RS-DDH predicts that double perovskite barium magnesium tungstate [Fm-3m] has a calculated band gap of 4.8 eV.

HSE06+D3 predicts that C<sub>8</sub>H<sub>8</sub>O<sub>2</sub>Te<sub>2</sub> [P-1] (-0.5% biaxial strain parallel to (001)) has a calculated band gap of 1.1 eV.

LAK predicts that ZrRh<sub>5</sub> [Cmmm] has a calculated band gap of 0.0 eV.

In the lab, Ag2CdSiS4 (Pmn21) shows a band gap of 2.56 eV (powder, diffuse reflectance). DFT (PBEsol) gives wurtz-stannite Ag<sub>2</sub>CdSiS<sub>4</sub> a calculated band gap of 1.0 eV.

Experimentally, ZnS (β (cubic)) has a band gap of 3.6 eV (direct). DFT (PBEsol) predicts that 10H-zinc sulphide has a calculated band gap of 2.1 eV.

HSE12s predicts that η-TiNi<sub>3</sub> [P6<sub>3</sub>/mmc] has a calculated band gap of 0.0 eV.

TASK predicts that ordered Sr<sub>0.25</sub>Ca<sub>0.75</sub>Po [Pm-3m] has a calculated band gap of 2.8 eV.

B3PW91 predicts that C<sub>14</sub>H<sub>8</sub>Se<sub>2</sub> [P2<sub>1</sub>/c] (-1% biaxial strain parallel to (100)) has a calculated band gap of 3.6 eV.